DFT results

Tl3AsS3 (space group R3m) ((11-20) plane strained biaxially by +1%) was studied in GGA-PBEsol, where its lattice constant c equals 7.044 Å, its density equals 7.163 g/cc, its nearest-neighbor distance averaged over all atoms equals 2.582 Å, its smallest first-neighbour distance of arsenic equals 2.270 Å, its maximum first-shell bond length around arsenic equals 2.274 Å and its out-of-plane strain ε⊥ for the (11-20) orientation equals -0.795 %. In the lab, unstrained Tl3AsS3 (R3m) shows a = 9.571, c = 6.989 Å (single crystal, single-crystal diffraction). In the lab, unstrained Tl3AsS3 (ellisite, R3m) shows a density of 7.18 g/cm³ (calculated from X-ray cell).
BiSb3Se6 (space group R3m) (-3% biaxial strain in the (0001) plane) was studied in PBE+D3(BJ), where its lattice constant c equals 58.07 Å, its density equals 6.712 g/cc, its nearest-neighbor distance averaged over all atoms equals 2.825 Å, its smallest first-neighbour distance of antimony equals 2.778 Å, its maximum first-shell bond length around antimony equals 2.959 Å and its out-of-plane strain ε⊥ for the (0001) orientation equals 3.182 %.
Within GGA-PBEsol, ZrSi2N4 (space group R3m) (remark: doubtful) is found to have a lattice constant c of 15.34 Å and a smallest first-neighbour distance of nitrogen of 1.701 Å.
Sn2InAu (space group P4mm) ((001) plane strained biaxially by +0.5%) was studied in GGA-PBEsol, where its lattice constant c equals 8.083 Å, its density equals 9.766 g/cc, its nearest-neighbor distance averaged over all atoms equals 3.044 Å, its smallest first-neighbour distance of gold equals 2.959 Å, its maximum first-shell bond length around gold equals 3.404 Å and its out-of-plane strain ε⊥ for the (001) orientation equals -0.695 %.
Mg2RbAsSe (space group I-4m2) was studied in GGA-PBEsol (remark: doubtful), where its lattice constant c equals 14.60 Å.
Within GGA-PBEsol, NiFeMn2 (space group P4/mmm) ((100) plane strained biaxially by -1.5%) is found to have a lattice constant c of 5.511 Å, a density of 8.376 g/cc, a nearest-neighbor distance averaged over all atoms of 2.427 Å, a smallest first-neighbour distance of nickel of 2.456 Å, a maximum first-shell bond length around nickel of 2.456 Å and an out-of-plane strain ε⊥ for the (100) orientation of 2.064 %.
ordered ZrGe0.5Si0.5O4 (space group I-4) (+1.2% axial strain in the [110] direction) was studied in GGA-PBE, where its lattice constant c equals 10.62 Å, its density equals 5.437 g/cc, its nearest-neighbor distance averaged over all atoms equals 1.802 Å, its smallest first-neighbour distance of oxygen equals 1.673 Å, its maximum first-shell bond length around oxygen equals 1.791 Å and its average Poisson strain equals -0.391 %.
Within GGA-PBEsol, 2H-GaSb ((10-10) plane strained biaxially by -2%) is found to have a lattice constant c of 6.957 Å, a density of 5.732 g/cc, a nearest-neighbor distance averaged over all atoms of 2.617 Å, a smallest first-neighbour distance of antimony of 2.617 Å, a maximum first-shell bond length around antimony of 2.634 Å and an out-of-plane strain ε⊥ for the (10-10) orientation of 1.288 %. Measurements on unstrained GaSb (F-43m) find a density of 5.62 g/cm³ (298 K).
Within GGA-PBEsol, CuTe (space group P6_3mc) (remark: doubtful) is found to have a lattice constant c of 20.85 Å.
Within GGA-PBE, HfFe2BaO6 (space group R3) ((10-10) plane strained biaxially by -1%) is found to have a lattice constant c of 14.41 Å, a density of 6.939 g/cc, a nearest-neighbor distance averaged over all atoms of 2.030 Å, a smallest first-neighbour distance of oxygen of 1.921 Å, a maximum first-shell bond length around oxygen of 2.287 Å and an out-of-plane strain ε⊥ for the (10-10) orientation of 0.717 %.
Ti2SrEuO6 (space group I-42m) ((100) plane strained biaxially by +1%) was studied in GGA-PBEsol, where its lattice constant c equals 7.920 Å, its density equals 6.059 g/cc, its nearest-neighbor distance averaged over all atoms equals 2.080 Å, its smallest first-neighbour distance of europium equals 2.518 Å, its maximum first-shell bond length around europium equals 3.029 Å and its out-of-plane strain ε⊥ for the (100) orientation equals -0.735 %.
Ti2ZrBa3O9 (space group P4/mmm) ((100) plane strained biaxially by -1.5%) was studied in GGA-PBEsol, where its lattice constant c equals 11.89 Å, its density equals 6.336 g/cc, its nearest-neighbor distance averaged over all atoms equals 2.135 Å, its smallest first-neighbour distance of barium equals 2.768 Å, its maximum first-shell bond length around barium equals 2.928 Å and its out-of-plane strain ε⊥ for the (100) orientation equals 0.964 %.
Within rVV10, AlB3N4 (space group C2/m) ((001) plane strained biaxially by -0.5%) (remark: doubtful: the cell may not be fully relaxed) is found to have a lattice constant c of 6.763 Å, a density of 2.592 g/cc and an out-of-plane strain ε⊥ for the (001) orientation of 0.218 %.
Within GGA-PBEsol, MnTe (space group P6_3/mmc) ((11-20) plane strained biaxially by +1%) (remark: doubtful) is found to have a lattice constant c of 6.251 Å and a maximum first-shell bond length around manganese of 3.126 Å. When unstrained MnTe (α, NiAs type, P63/mmc) is measured, a = 4.13, c = 6.672 Å (175 K).
CdCl2 (space group R-3m) (-1% uniaxial strain along [11-20]) was studied in PBE+D3(BJ), where its lattice constant c equals 17.52 Å, its density equals 4.071 g/cc, its nearest-neighbor distance averaged over all atoms equals 2.648 Å, its smallest first-neighbour distance of chlorine equals 2.648 Å, its maximum first-shell bond length around chlorine equals 2.662 Å and its average Poisson strain equals 0.338 %. Measurements on unstrained CdCl2 (R-3m) find a = 3.846, c = 17.479 Å. Measurements on unstrained CdCl2 (hexagonal, R-3m) find a density of 4.07 g/cm³.
hcp Cu ((10-10) plane strained biaxially by +0.75%) was studied in GGA-PBEsol, where its lattice constant c equals 4.152 Å, its density equals 9.215 g/cc, its nearest-neighbor distance averaged over all atoms equals 2.514 Å, its smallest first-neighbour distance of copper equals 2.514 Å, its maximum first-shell bond length around copper equals 2.542 Å and its out-of-plane strain ε⊥ for the (10-10) orientation equals -0.724 %. As measured, unstrained Cu (Fm-3m) has a density of 8960 kg/m³ (at STP).
CsSi (space group I4_1/acd) ((100) plane strained biaxially by +2.25%) was studied in GGA-PBEsol, where its lattice constant c equals 18.62 Å, its density equals 3.654 g/cc, its nearest-neighbor distance averaged over all atoms equals 3.055 Å, its smallest first-neighbour distance of silicon equals 2.428 Å, its maximum first-shell bond length around silicon equals 2.440 Å and its out-of-plane strain ε⊥ for the (100) orientation equals -1.893 %.
Al2Ni3Mn (space group P4/mmm) (-1.5% axial strain in the [100] direction) was studied in GGA-PBEsol, where its lattice constant c equals 8.605 Å, its density equals 6.724 g/cc, its nearest-neighbor distance averaged over all atoms equals 2.474 Å, its smallest first-neighbour distance of aluminum equals 2.469 Å, its maximum first-shell bond length around aluminum equals 2.486 Å and its average Poisson strain equals 0.633 %.
Within GGA-PBEsol, AlInO3 (space group R32) ((10-10) plane strained biaxially by -2%) is found to have a lattice constant c of 13.32 Å, a density of 6.116 g/cc, a nearest-neighbor distance averaged over all atoms of 1.945 Å, a smallest first-neighbour distance of indium of 2.047 Å, a maximum first-shell bond length around indium of 2.314 Å and an out-of-plane strain ε⊥ for the (10-10) orientation of 1.753 %.
Within GGA-PBEsol, alpha-cristobalite GeO2 (space group P41212) (remark: doubtful) is found to have a lattice constant c of 7.185 Å. As measured, it has a = 4.99, c = 7.06 Å (α-cristobalite type).
CaNa2NI (space group P4/mmm) (-1.5% axial strain in the [100] direction) was studied in GGA-PBE, where its lattice constant c equals 4.747 Å, its density equals 3.262 g/cc, its nearest-neighbor distance averaged over all atoms equals 2.617 Å, its smallest first-neighbour distance of iodine equals 3.407 Å, its maximum first-shell bond length around iodine equals 3.489 Å and its average Poisson strain equals 0.271 %.
Within GGA-PBE, AlKF4 (space group I-4m2) (remark: doubtful) is found to have a lattice constant c of 3.764 Å.
Within GGA-PBEsol, BiTiSc2O6 (space group R3) ((11-20) plane strained biaxially by +0.8%) is found to have a lattice constant c of 14.44 Å, a density of 5.926 g/cc, a nearest-neighbor distance averaged over all atoms of 2.038 Å, a smallest first-neighbour distance of bismuth of 2.284 Å, a maximum first-shell bond length around bismuth of 2.303 Å and an out-of-plane strain ε⊥ for the (11-20) orientation of -0.776 %.
PbAg2GeSe4 (space group I-4) (+1% axial strain in the [110] direction) was studied in GGA-PBE, where its lattice constant c equals 12.54 Å, its density equals 5.658 g/cc, its nearest-neighbor distance averaged over all atoms equals 2.558 Å, its smallest first-neighbour distance of silver equals 2.672 Å, its maximum first-shell bond length around silver equals 2.744 Å and its average Poisson strain equals -0.368 %.